CuCdO$_2$ (space group P3m1) by MACE-MPA-0 (machine-learned potential) → bulk modulus 97 GPa
Al2NP (space group Ima2) by MACE-MPA-0 (machine-learned potential) → bulk modulus 112 GPa
Ge3C (space group P3m1) by GFN1-xTB (tight binding) → bulk modulus 95 GPa
HfSSe (space group P3m1) by optB88-vdW → bulk modulus 39 GPa
rock-salt SrTe (space group Fm-3m) by PBEsol → bulk modulus 36 GPa; vs lab value: bulk modulus 40 GPa (powder, high-pressure X-ray diffraction)
Lu$_2$Ru$_3$Fe$_3$Si$_4$ (space group P2/m) by PET-OMat-S (machine-learned potential) → bulk modulus 160 GPa
Al$_3$SbAs$_2$ (space group P3m1) by PET-OMat-S+D3(BJ) (machine-learned potential) → bulk modulus 65 GPa
B1 indium nitride by PET-OMAD-S (machine-learned potential) → bulk modulus 172 GPa; vs lab value: bulk modulus 163 GPa (rock-salt, high-pressure phase, zero-pressure value, energy-dispersive XRD)
rhombohedral Bi2SnMg (space group R3m) by PET-OMat-S (machine-learned potential) → bulk modulus 30 GPa
C15 NaPt$_2$ (space group Fd$\bar{3}$m) by PET-OMat-S (machine-learned potential) → bulk modulus 120 GPa
CuWO$_3$ (space group Pm$\bar{3}$m) by PBEsol → bulk modulus 242 GPa
rock salt lanthanum monosulfide by PBE → bulk modulus 81 GPa; vs lab value: bulk modulus 89 GPa